DFT results

Task: estimate the DFT (PBEsol) result for γ-CuI (F-43m) (at 2 GPa) (remark: without LO-TO splitting).
Answer: ω_max(Γ) 162 cm⁻¹
Experiment gives CuI (F-43m) at ambient pressure a highest zone-centre phonon of 133 cm⁻¹ (single crystal, 80 K, Raman).

Task: estimate the MS-PBEl result for Sn7Si (R3m).
Answer: DOS within ~0.2 eV of EF 0.058 states/eV per atom

Q: What does DFT (r2SCAN) give for NbTi3C (Pm-3m, #221)?
A: The DOS within ~0.4 eV of EF is 1.006 states/eV per atom and the frequency of the highest optical mode at Γ in the computed cell is 592.5 cm⁻¹.

Task: estimate the PET-OMAD-S (machine-learned potential) result for InHCl (I4/mmm, #139) (at a pressure of 6 GPa) (remark: without LO-TO splitting).
Answer: ω_max(Γ) 4008 cm⁻¹

Q: What does hybrid DFT (HSE06) give for HgLiAgSiSe4 (I-4, #82)?
A: The a is 5.794 Å, the lattice parameter c is 11.91 Å, the ρ_calc is 5.478 g/cm^3 and the average nearest-neighbor distance ⟨dNN⟩ is 2.413 Å.

Task: estimate the MACE-MPA-0 (machine-learned potential) result for Ga6PNSb4 (C222, #21).
Answer: E_f -0.08 eV/atom

Q: What does DFT (r2SCAN) give for InCsS2 (C2/c, #15) (remark: without LO-TO splitting)?
A: The ω_max(Γ) is 343 cm⁻¹.

Q: What does DFT (PBEsol) give for NaCsS (P4/nmm, #129)?
A: The minimum optical phonon frequency ω_min at the Γ point (imaginary modes negative) is 52.91 cm⁻¹, the orientation-averaged phonon thermal conductivity at 300 K is 1.312 W/mK, the lattice thermal conductivity perpendicular to the c axis at 300 K is 1.470 W/mK, the c-axis κ_lat at 300 K is 0.998 W/mK and the average lattice thermal conductivity of the isotopically pure crystal at 300 K is 1.313 W/mK.

Q: What does DFT (r2SCAN) give for Mg2GeSn (I4/mmm)?
A: The ρ_calc is 4.722 g/cm^3, the average nearest-neighbor distance ⟨dNN⟩ is 3.063 Å, the a is 4.514 Å, the lattice parameter c is 8.280 Å and the mean Ge-site bond distance (CN = 12) is 3.106 Å.

Task: estimate the DFT (r2SCAN) result for Co3Mo (Pm-3m, #221).
Answer: atomic volume 11.3 Å^3/atom
As measured, Co3Mo (P63/mmc) has a volume of 11.69 Å³/atom (diffraction).

Task: estimate the AM05 result for Al3AuZr2 (R-3m, #166).
Answer: DOS within ~0.2 eV of EF 0.715 states/eV per atom

Q: What does BEEF-vdW give for Zr2CN (P63/mmc, #194) (same cell size and shape as Nb2CN)?
A: The DOS within ~0.2 eV of EF is 0.346 states/eV per atom.

Task: estimate the DFT (r2SCAN) result for BaY2Se3 (P-3m1).
Answer: calculated Eg 0.00 eV

Task: estimate the rVV10 result for Sb2S2Se (R-3m, #166) (at a pressure of 1.5 GPa).
Answer: minimum optical phonon frequency ω_min at the Γ point (imaginary modes negative) 54.87 cm⁻¹

Q: What does DFT (r2SCAN) give for Ga2PSb (R3m, #160) (+2.4% [0001] uniaxial strain)?
A: The a is 4.080 Å, the lattice parameter c is 20.64 Å, the ρ_calc is 4.892 g/cm^3, the average nearest-neighbor distance ⟨dNN⟩ is 2.456 Å, the shortest Sb nearest-neighbour distance is 2.579 Å and the largest Sb–ligand distance in the first coordination shell is 2.695 Å.

Task: estimate the DFT (PBEsol) result for FeAsO4 (I41md, #109).
Answer: minimum optical phonon frequency ω_min at the Γ point (imaginary modes negative) 127.4 cm⁻¹

Q: What does hybrid DFT (HSE06) give for In2Ga3As4Sb (Imm2, #44)?
A: The E_f is -0.35 eV/atom.

Q: What does hybrid DFT (HSE06) give for TbNaO2 (I41/amd, #141) (under biaxial strain of +0.5% in the (001) plane)?
A: The magnetization M is 1.50 μB per atom.

Task: estimate the DFT (PBEsol) result for tetragonal Heusler FeRh2Sb.
Answer: magnetization M 0.82 μB per atom
In experiments on FeRh2Sb (phase not stated), the saturation moment per atom is 0.7 μB (77 K, in 7 kOe).

Q: What does LAK give for ZrSc4N4 (I4/m, #87) (remark: doubtful: it includes the strain energy of another functional's geometry)?
A: The E_f is -1.80 eV/atom.

Q: What does DFT (PBEsol) give for Sn6S5Se (C2/m, #12)?
A: The atomic volume is 24.1 Å^3/atom.

Q: What does rVV10 give for IBrCl2 (P-1, #2) (at a pressure of 2 GPa)?
A: The minimum optical phonon frequency ω_min at the Γ point (imaginary modes negative) is 48.84 cm⁻¹.

Q: What does rVV10 give for Zr4Se3S5 (Cm, #8)?
A: The isotropic shear modulus μ (Hill approximation) is 23.13 GPa, the VRH-averaged elastic modulus E is 57.37 GPa, the Hill-averaged Poisson ratio is 0.240 and the reciprocal of the direction-averaged inverse hole effective mass is 0.585 m0.

Q: What does DFT (LDA) give for Mo2TiNb (Imm2, #44)?
A: The DOS within ~0.2 eV of EF is 0.888 states/eV per atom and the average electron speed at the Fermi level is 4.161 10⁵ m/s.